{"formula": "Ca2PbSnO6", "sg": "C2/m, no. 12", "xc": "PBE+D3(BJ)", "mean atomic volume [Å3/atom]": 13.6}
{"formula": "2H-TaS2", "case": "nanosheet, 5-layer-thick film", "experiment": "TaS2 (P63/mmc): work function 5.6 eV", "xc": "PBE+D3(BJ)", "work function Φ [eV]": 5.94}
{"formula": "GaTe", "sg": "R3m, no. 160", "experiment": "GaTe (monoclinic, C2/m): density 5.44 g/cm³", "xc": "r2SCAN+D3(BJ)", "a-axis lattice constant [Å]": 4.070, "lattice parameter c [Å]": 25.39, "mass per unit volume [g/cm3]": 5.398, "mean NN distance [Å]": 2.545, "average interlayer spacing [Å]": 8.462}
{"formula": "L10 CuNi(110)", "case": "5.2 Å thick film", "xc": "PET-OMat-S (machine-learned potential)", "surface energy γ [J/m^2]": 2.05}
{"formula": "WMoGe2Si2", "case": "(100)-oriented film, about 8 Å thick, orientation given in the ordered crystal's axes, with vanadium in place of the outermost germanium", "xc": "PBE", "mean NN distance [Å]": 2.596, "thickness t measured between outermost atomic centres [Å]": 6.647, "substituent–host nearest-neighbor distance in the film [Å]": 2.565}
{"formula": "ordered WSe0.5Te1.5", "sg": "Pm, no. 6", "case": "nanosheet, 3-layer-thick film", "xc": "vdW-DF-cx", "D(E) averaged from about 0.2 eV below to about 0.2 eV above EF [states/eV per atom]": 0.202}
{"formula": "Sc2Ni2SnTe", "sg": "R3m", "case": "neutral Sc vacancy (site 1 of 2), 24-atom cell, from the pure elements", "xc": "MACE-MPA-0 (machine-learned potential)", "defect formation energy [eV]": 2.62}
{"formula": "Be2BiI", "sg": "P3m1", "case": "(11-20) surface, 10.3 Å film", "xc": "PBE", "remark": "doubtful: the cells may differ in a second way, such as a distortion that only some of them made, so their differences needn't come from the stated change", "CBM depth below vacuum [eV]": 3.41}
{"formula": "TiNiSi2(100)", "sg": "Pmn2_1, no. 31", "case": "7.6 Å thick film", "xc": "WC", "work function Φ [eV]": 4.35}
{"formula": "marcasite-type RuTe2", "sg": "Pnnm", "experiment": "RuTe2 (Pa-3): formation enthalpy -121.1 kJ/mol (powder, 298.15 K, Knudsen effusion mass spectrometry at 860-1030 K)", "xc": "PBE", "remark": "doubtful: it includes the strain energy of another functional's geometry", "E_f [eV/atom]": -0.23}
{"formula": "MgSiN2", "sg": "R3m, no. 160", "case": "substitutional O on the N site (3-fold site), 1 out of 14", "experiment": "undoped MgSiN2 (Pna21): band gap 5.6 eV (X-ray emission and absorption)", "xc": "HSE06@PBE", "computed maximum gap around the Fermi energy [eV]": 1.052, "computed ε(lowest unoccupied) − ε(highest occupied) [eV]": 1.052, "total magnetization of the cell [μ_B]": 0.999, "maximum local spin moment [μ_B]": 0.196}
{"formula": "ordered Ba0.75Sr0.25Cl2", "sg": "Pm-3m, no. 221", "xc": "LDA", "incompressibility [GPa]": 42}
{"formula": "CaAg", "sg": "Cmcm", "case": "Ga substituting for Ag, 1 in 12", "xc": "PBE", "a-axis lattice constant [Å]": 4.084, "b [Å]": 11.39, "lattice parameter c [Å]": 4.679, "doped-site bond distance d_avg, averaged over the 9 nearest neighbours [Å]": 3.112, "atomic volume change ΔΩ/Ω0 [%]": -0.296}
{"formula": "diamond-cubic Ge", "sg": "Fd-3m, no. 227", "experiment": "volume 22.63 Å³/atom (diffraction)", "xc": "PBE", "mean atomic volume [Å3/atom]": 23.9}
{"formula": "ordered Hf0.5Ti0.5O2(100)", "sg": "I-4m2, no. 119", "case": "7.8 Å thick film", "xc": "optB88-vdW", "CBM depth below vacuum [eV]": 4.14}
{"formula": "wurtzite GaAs(11-20)", "case": "6.0 Å thick film", "experiment": "GaAs (F-43m): surface energy 0.87 J/m² ((110) face, fracture energy, fracture experiments)", "xc": "WC", "remark": "doubtful: it includes the strain energy of another functional's geometry", "surface energy γ [J/m^2]": 0.64}
{"formula": "CuAl6", "sg": "C2/m, no. 12", "case": "neutral vacancy on the Cu sublattice, calculated in a cell of 35 atoms", "xc": "PBE", "D(E) averaged from about 0.4 eV below to about 0.4 eV above EF [states/eV per atom]": 0.400}
{"formula": "ScIn2Al2N5", "sg": "R3m", "case": "Cd substituting for Al (site 1 of 2), 25% Cd", "xc": "PBE", "remark": "doubtful: the moment doesn't fit the electron count, so bands are partly filled on this k-mesh", "total magnetization of the cell [μ_B]": 0.662, "maximum local spin moment [μ_B]": 0.444}
{"formula": "ReSTe(001)", "sg": "F-43m, no. 216", "case": "10.2 Å thick film", "xc": "RPBE", "remark": "doubtful: it includes the strain energy of another functional's geometry", "surface energy γ [J/m^2]": 0.36}
{"formula": "Na2S", "sg": "Pnma", "case": "(010) surface, 8.6 Å film", "xc": "LDA", "CBM depth below vacuum [eV]": 2.48}
{"formula": "CsErSe4", "sg": "P4/nbm, no. 125", "xc": "PBEsol", "remark": "not the ground state", "mean atomic volume [Å3/atom]": 28.2}
{"formula": "CuPt-ordered GaAlAs2", "sg": "R3m", "case": "(11-20) surface, 8.0 Å film", "xc": "revPBE", "CBM depth below vacuum [eV]": 3.95}
{"formula": "Ga2AlP3(100)", "sg": "I-4m2, no. 119", "case": "3.9 Å thick film", "xc": "PET-MAD-S 1.6+D3(BJ) (machine-learned potential)", "surface energy γ [J/m^2]": 0.89}
{"formula": "ordered InTe0.5Se0.5", "sg": "R3m, no. 160", "case": "nanosheet, 2-layer-thick film", "xc": "HSE06@PBE", "remark": "doubtful", "ionization energy [eV]": 5.37}
{"formula": "ZrTiGe2Si2(110)", "sg": "F222, no. 22", "case": "4.4 Å thick film", "xc": "PBEsol", "remark": "doubtful: it includes the strain energy of another functional's geometry", "surface energy γ [J/m^2]": 1.79}
{"formula": "BiSbS3", "sg": "Cm, no. 8", "xc": "r2SCAN+D3(BJ)", "directionally averaged hole effective mass (harmonic mean) [m₀]": 2.278}
{"formula": "Cs6Cl5Br", "sg": "Cmmm, no. 65", "case": "neutral vacancy on the Cl sublattice (site 1 of 3), 24-site supercell, all Δμ = 0 relative to the elemental phases", "xc": "PBE+D3(BJ)", "remark": "doubtful: it includes the strain energy of another functional's geometry", "defect formation energy [eV]": 4.70}
{"formula": "rock salt TiN(001)", "case": "16.8 Å thick film", "xc": "PBE", "remark": "doubtful: it includes the strain energy of another functional's geometry", "surface energy γ [J/m^2]": 1.12}
{"formula": "PtNiGeSi", "sg": "Pmc21", "case": "(010) surface, 5.9 Å film", "xc": "PBE", "remark": "doubtful: it includes the strain energy of another functional's geometry", "surface energy γ [J/m^2]": 1.73}
{"formula": "Sn3PbS2Se2", "case": "nanosheet", "xc": "PBEsol", "E_f [eV/atom]": -0.38}
{"formula": "MoReS2Te2", "sg": "Imm2", "xc": "PBE", "D(E) averaged from about 0.4 eV below to about 0.4 eV above EF [states/eV per atom]": 0.410}
{"formula": "Au2AgSn", "sg": "Cmcm", "case": "(001) surface, 9.8 Å film", "xc": "r2SCAN", "remark": "doubtful: it includes the strain energy of another functional's geometry", "surface energy γ [J/m^2]": 0.53}